| Formula | Symmetry | Method | Atomic volume [Å^3/atom] | experimental value |
|---|---|---|---|---|
| ordered SnTe0.875Se0.125 | No. 160 | r²SCAN+rVV10 | 31.5 | - |
| CsLaZnTe3 (cesium lanthanum zinc telluride) | No. 63 | HSE | 40.1 | volume = 37.97 Å³/atom (153 K, diffraction) |
| CaScTi(PO4)3 | No. 161 | r²SCAN+U | 13.2 | - |
| Sc10Tl3Sb3 (scandium thallium antimonide) | No. 189 | r²SCAN+rVV10 | 23.1 | - |